When stannite Ag₂CdSnS₄ (face: (0 0 1)) is calculated with r2SCAN+rVV10, the area-weighted mean surface energy from the Wulff construction is 0.55 J m-2, the fractional area of the dominant set of symmetry-equivalent faces on the Wulff polyhedron is 29 %, the Wulff shape flatness is 1.41, the elongation of the equilibrium morphology is 1, the sphericity of the Wulff shape is 0.93 and the energy of formation of a 5 nm nanocrystal is -0.326 eV per atom.
We ran r2SCAN+rVV10 on Cu₆AuGe (P6̄m2, No. 187) and found that its elongation of the equilibrium morphology is 1.1, its Wulff shape flatness is 1, its fractional area of the dominant set of symmetry-equivalent faces on the Wulff polyhedron is 42 %, its area-weighted mean surface energy from the Wulff construction is 1.53 J m-2, its energy of formation of a 5 nm nanocrystal is 0.138 eV per atom and its sphericity of the Wulff shape is 0.95.
We ran r2SCAN+rVV10 on K2Th2Se5 (Cmcm) and found that its atomic volume is 32.4 Å³ per atom.
When ScSbS₃ (P2₁/m, No. 11) is calculated with DD-r2SCANH with spin-orbit coupling, the DD-r²SCANH direct–fundamental gap difference Eg,dir − Eg is 0.36 eV.
When Ta2NbTe6 (P-31m) is calculated with vdW-DF3-opt2, the E_form is -0.35 eV per atom.
We ran DFT (r2SCAN) on Nb4AlSb2 (I4/mcm) and found that its average vacancy-set energy is 2.59 eV.
When NaIrO₂ (R3̄m, No. 166) is calculated with DFT (r2SCAN), the theoretical band gap is 1.92 eV.
When Ac₂OsO₆ (P2₁/c, No. 14) is calculated with r2SCAN+rVV10, the net magnetic moment μ is 0.00 μB/atom.
Measurements on KCd(CO3)F (P-6m2) find an optical gap of 5.46 eV (powder, UV-vis diffuse reflectance). We ran r2SCAN+rVV10 on KCd(CO₃)F (P6̄c2, No. 188) and found that its theoretical band gap is 3.64 eV.
We ran HSE06, as a correction to r2SCAN+rVV10 on ZnFeSi₂O₆ (110) (C2/c, No. 15) (remark: about 0.8 eV less on a face of like energy) and found that its ionization energy I from DFT-HSE06 is 6.24 eV and its electron affinity χ of the lowest-energy surface calculated with HSE06 is 3.37 eV.
We ran DFT (r2SCAN) on orthorhombic CdP₂ and found that its E_form is -0.20 eV per atom.
When Ca₂IrSn₂ (C2/m, No. 12) is calculated with DFT (r2SCAN), the atomic volume is 25.4 Å³ per atom.
When CNSF₅ (Pnma, No. 62) is calculated with DD-RSH-CAM, the theoretical band gap is 11.46 eV.
When HfTaN₂ (110) (P4/mmm, No. 123) is calculated with r2SCAN+rVV10, the work function φ is 2.64 eV.
In experiments on FeAlO3 (Pna21), the volume is 9.85 Å³/atom (298 K, diffraction). We ran hybrid DFT (HSE06) on FeAlO₃ (R3̄, No. 148) and found that its atomic volume is 9.3 Å³ per atom.
When beta-SnS is calculated with G0W0@r2SCAN (with r2SCAN's spin-orbit coupling added), the theoretical G0W0+SOC direct band gap is 1.16 eV and the theoretical ΔEg (direct minus fundamental, SOC-corrected G0W0) is 0.54 eV.
When the (110) surface of Fe13Si3 (Pm-3m) is calculated with RPBE, the RPBE-calculated oxygen adsorption energy ΔE_O* is -0.665 eV.
When RuSeS (P213) is calculated with DFT (r2SCAN), the crystal density is 7.21 g/cm3, the signed distance to the hull of all other phases (positive above) is 18 meV/atom and the E_coh is 4.51 eV per atom.
We ran DFT (r2SCAN) on MnCoAs (Pnma) and found that its theoretical band gap is 0.00 eV.
When CdGeP₂ chalcopyrite (103) is calculated with DFT (r2SCAN), the surface energy γ is 0.78 J m-2.
We ran DFT (r2SCAN) on Al₂SiTe (Pna2₁, No. 33) and found that its E_form is -0.19 eV per atom.
When In₃Te₂ (R3̄m, No. 166) is calculated with DFT (r2SCAN), the atomic volume is 30.9 Å³ per atom.
When PbCeV₂O₈ (I4̄, No. 82) is calculated with r2SCAN+U, the atomic volume is 12.9 Å³ per atom.
We ran DFT (r2SCAN) on Cr₄OsGaC₂ (P6̄m2, No. 187) and found that its net magnetic moment μ is 0.00 μB/atom.
We ran r2SCAN+rVV10 on TlCuHfS3 (Cmcm) and found that its crystal density is 7.18 g/cm3, its signed distance to the hull of all other phases (positive above) is -73 meV/atom and its E_coh is 4.90 eV per atom.
When CsCu₃O₂ (P3̄m1, No. 164) is calculated with hybrid DFT (HSE06), the theoretical lowest direct bandgap is 2.97 eV, the theoretical band gap with SOC is 2.85 eV, the crystal density is 4.36 g/cm3 and the signed distance to the hull of all other phases (positive above) is -27 meV/atom.
We ran r2SCAN+rVV10, against HSE06's band edges on P on S's site in C6N4S2Cl2 (P21/c) and found that its acceptor transition level of the dopant relative to the valence-band maximum is 1.70 eV and its distance of the deepest charge transition level from the closer band edge is 1.49 eV.
When Cs8LaSm7Ge8Se32 (P1) is calculated with HSEsol, the atomic volume is 31.1 Å³ per atom.
When Cs6K3AlSb4 (P63/mmc) is calculated with hybrid DFT (HSE06), the theoretical band gap is 1.42 eV.
We ran DFT (r2SCAN) on a neutral La vacancy defect (Vac_La) in LaAgAl₂ (Cmcm, No. 63) (La-rich) and found that its defect formation energy is 4.33 eV.
When Sc₂OsAl (P4/mmm, No. 123) is calculated with DFT (r2SCAN), the compression modulus is 118 GPa.
When TiAuAl₂ (P4/mmm, No. 123) is calculated with DFT (r2SCAN), the shear modulus is 76 GPa and the elastic modulus is 192 GPa.